Computed values

When the (11-20) surface of Cs2ClI (R-3m) (10.0 Å film) is calculated with PBE0@PBE, the calculated energy band gap is 5.41 eV.
When the (11-20) trigonal CSi3 surface (P3m1, #156) (10.1 Å film) is calculated with optB88-vdW, the E_surf is 0.74 J/m^2.
When the (11-20) NiAs-type platinum monobismuthide surface (6.5 Å film) is calculated with PBEsol, the electron work function is 4.56 eV.
When a neutral C vacancy (V_C) (next to 6 Hf) in orthorhombic Hf3ZrC3N (Pmmm, #47) (32-atom cell) is calculated with PBE, the avg. 1NN radial relaxation around the defect (+ outward, − inward) is 0.097 angstrom and the maximum displacement of a host atom from its unrelaxed position is 0.109 angstrom.
When Ag substituting for Ir (Ag_Ir) in tetragonal TaIrCo2 (P4/mmm, #123) (1 in 8) is calculated with PET-MAD-S 1.6 (machine-learned potential), the energy of substitution is 2.12 eV.
In experiments on CsICl2 (R-3m), the volume is 35.27 Å³/atom (diffraction). We ran r2SCAN on rhombohedral CsICl2 (cesium dichloroiodide) (R-3m, #166) and found that its average volume per atom is 36.1 Å3/atom.
When the (110) surface of rock-salt ScN (Fm-3m) (4.7 Å film) is calculated with PBE, the electron work function is 3.26 eV.
As measured, InGaP2 (R3m) has a band gap of 1.85 eV (CuPt-ordered, 298 K, ordered alloy, smallest gap observed). We ran PBE0@PBE on CuPt-ordered InGaP2 (R3m, #160) and found that its calculated lowest direct bandgap is 2.101 eV.
Measurements on WS2 (R3m) find an ionisation energy of 5.74 eV (film, 1 layer). We ran PBE+D3(BJ) on a 2D sheet of hexagonal WS2 (tungsten disulfide) (P63/mmc, #194) (4 layers) and found that its ionization energy is 5.08 eV.
We ran PBEsol on orthorhombic CdZn2O3 (Imm2, #44) and found that its average volume per atom is 13.1 Å3/atom.
We ran PET-OMat-S (machine-learned potential) on monoclinic ScGaAl2N4 (Pm, #6) and found that its formation energy per atom is -1.22 eV per atom.
We ran PBEsol on Bi substituting for Sn (Bi_Sn) in rhombohedral Sc2ZnSnO6 (R3, #146) (1 in 4) and found that its energy of substitution is 2.62 eV.
When Na3LiCl4 (Pm-3m) is calculated with PBEsol, the density is 2.170 g cm⁻³, the nearest-neighbor distance averaged over all atoms is 2.751 angstrom, the a-axis lattice constant is 5.502 angstrom, the mean Li–neighbor distance (6 nearest neighbors) is 2.751 angstrom and the mean Na–neighbor distance (6 nearest neighbors) is 2.751 angstrom.
When the (11-20) surface of ZrWTi2C4 (R-3m) (7.8 Å film) is calculated with PBEsol, the electron work function is 3.88 eV.
We ran PBEsol on a neutral Ni-on-Cu antisite defect (Ni_Cu) in tetragonal Ni2CuAl3 (P4mm, #99) (24-atom cell, from the pure elements) and found that its formation energy E_f is -0.30 eV.
When the (001) surface of rutile MoO2 (P42/mnm) (4.7 Å film) is calculated with RPBE (remark: doubtful: the cells may differ in a second way, such as a distortion that only some of them made, so their differences needn't come from the stated change), the DOS near E_F (about ±0.2 eV) is 0.321 states/eV per atom and the max. atomic spin moment m_s is 0.057 μ_B.